* Ba2Mg2SeS3 [Cm]: r2SCAN+rVV10 static dielectric constant ε0 14.4
* AcLi2RbF6 [P4/mmm]: DFT-r2SCAN static dielectric constant ε0 21.5
* K3Sc(BO3)2 [P-3m1]: DFT-r2SCAN static dielectric constant ε0 8.0
* Al2TeSe4 [I4/m]: r2SCAN+rVV10 static dielectric constant ε0 16.4
* lithium zinc silicate [Pmn2_1]: DFT-r2SCAN static dielectric constant ε0 6.2
* Pb2CaF6 [P-3m1]: DFT-r2SCAN static dielectric constant ε0 18.8
* Pb2Cs3F7 [Pnma]: DFT-r2SCAN static dielectric constant ε0 11.8
* CsTaB2O6 [R-3m]: DFT-r2SCAN static dielectric constant ε0 9.5
* wurtzite BP [P63mc]: DFT-HSE06 static dielectric constant ε0 8.4 [expt.: BP (F-43m): static permittivity 11]
* Cd4Te6O13Cl6 [P-1]: r2SCAN+D4 static dielectric constant ε0 23.0
* CsAuS [Cmcm]: DFT-r2SCAN static dielectric constant ε0 8.1
* HgTl2Br4 [P2_1]: r2SCAN+rVV10 static dielectric constant ε0 14.0
* BeLi2Cl4 [Pmn2_1]: DFT-r2SCAN static dielectric constant ε0 4.4